* CsCl-type MgAg: PET-OMAD-S (machine-learned potential) mean atomic volume 17.7 Å³/atom [measured: volume = 18.16 Å³/atom (diffraction)]
* Tl2Ga2SSe3 (space group P3m1), at 1.5 GPa: MACE-MPA-0+D3(BJ) (machine-learned potential) mean atomic volume 25.3 Å³/atom
* EuPd2Sn2 (space group P4/nmm), -1.5% biaxial strain in the (100) plane: PET-OMat-S (machine-learned potential) mean atomic volume 23.1 Å³/atom
* LaAgZn (space group P6̄m2), -1% uniaxial deformation along [112̄0]: revPBE+D3(BJ) mean atomic volume 22.1 Å³/atom
* C14 Laves phase TiFe₂: PET-OMat-S (machine-learned potential) mean atomic volume 12.7 Å³/atom [measured: volume = 12.89 Å³/atom (diffraction)]
* Cu2CdSnO4 (space group P-31m): MACE-MPA-0 (machine-learned potential) mean atomic volume 14.5 Å³/atom
* beta-Si₃N₄, (0001)-plane biaxial strain: +2.25%: GFN1-xTB (tight binding) mean atomic volume 11.7 Å³/atom [measured: unstrained Si3N4 (P63/m): volume = 10.39 Å³/atom (150 K, diffraction)]
* SbBiSeTe₂ (space group R3m): LDA mean atomic volume 30.3 Å³/atom
* K2FeO3 (space group Cmcm): GGA-PBEsol mean atomic volume 17.7 Å³/atom
* BiNiO3 (space group R3c), +1% biaxial strain in the (0001) plane: GGA-PBEsol mean atomic volume 11.2 Å³/atom
* face-centered cubic Au: LDA mean atomic volume 16.7 Å³/atom [measured: volume = 16.88 Å³/atom (293 K, diffraction)]
* Ga₃AlAs₄ (space group Cm): LDA mean atomic volume 22.1 Å³/atom
* Rb4Au7Sn2 (space group R-3m), +1.5% uniaxial strain along [0001]: PET-OMat-S (machine-learned potential) mean atomic volume 32.0 Å³/atom [measured: unstrained Rb4Au7Sn2 (R-3m): volume = 29.88 Å³/atom (diffraction)]
* Na6NP (space group P-6m2): PET-MAD-S 1.6 (machine-learned potential) mean atomic volume 19.6 Å³/atom
* L12 AuCu₃ (space group Pm3̄m), at a pressure of 4 GPa: PW91 mean atomic volume 13.3 Å³/atom [measured: AuCu3 (Pm-3m) at ambient pressure: volume = 13.08 Å³/atom (diffraction)]
* CoTiNi2Ge4 (space group Pm), +2% biaxial strain in the (100) plane: GGA-PBEsol mean atomic volume 14.2 Å³/atom
* CdHgTe₂ (space group P3m1), (0001)-plane biaxial strain: +2%: GGA-PBEsol mean atomic volume 35.1 Å³/atom
* beta-Li2SO4 (space group P21/c), -1.5% uniaxial strain along [010]: r²SCAN mean atomic volume 11.6 Å³/atom [measured: unstrained Li2SO4 (P21/c): volume = 11.70 Å³/atom (diffraction)]
* Co₃RhAl₄ (space group Im3̄m), (110)-plane biaxial strain: -1.5%: GGA-PBE mean atomic volume 11.9 Å³/atom
* WZrSeTe3 (space group P3m1), -0.75% uniaxial strain along [1-100]: rev-vdW-DF2 mean atomic volume 26.4 Å³/atom
* GaAlAs₂ (space group R3m): GFN1-xTB (tight binding) mean atomic volume 22.8 Å³/atom
* fcc Co: rSCAN mean atomic volume 10.8 Å³/atom [measured: volume = 11.13 Å³/atom (291 K, diffraction)]
* In₃PAs₂ (space group I4̄m2): GFN1-xTB (tight binding) mean atomic volume 27.5 Å³/atom
* In₃NP₂ (space group P3m1): rSCAN mean atomic volume 22.1 Å³/atom
* hexagonal ZnSe: GGA-PBE mean atomic volume 23.6 Å³/atom [measured: volume = 22.39 Å³/atom (diffraction)]
* TiNiAl₂ (space group Fm3̄m), at a pressure of 4.5 GPa: GGA-PBE mean atomic volume 13.7 Å³/atom
* NiSbTe₄ (space group P2/m), (010)-plane biaxial strain: +0.8%: PBE+D3(BJ) mean atomic volume 26.2 Å³/atom
* 3R-CaSi2 (space group R-3m): GGA-PBE mean atomic volume 22.6 Å³/atom [measured: CaSi2 (P-3m1): volume = 22.25 Å³/atom (diffraction)]
* CsSrBr3 (space group Pnma), -2.25% uniaxial strain along [010]: PET-OMAD-S (machine-learned potential) mean atomic volume 39.1 Å³/atom
* Ag₆GaSn (space group Pmm2), (001)-plane biaxial strain: -1.5%: GGA-PBEsol mean atomic volume 17.1 Å³/atom
* GaAlAsSb (space group R3m): PET-OMat-S+D3(BJ) (machine-learned potential) mean atomic volume 26.1 Å³/atom
* SrMg (space group Pm3̄m): LDA mean atomic volume 33.5 Å³/atom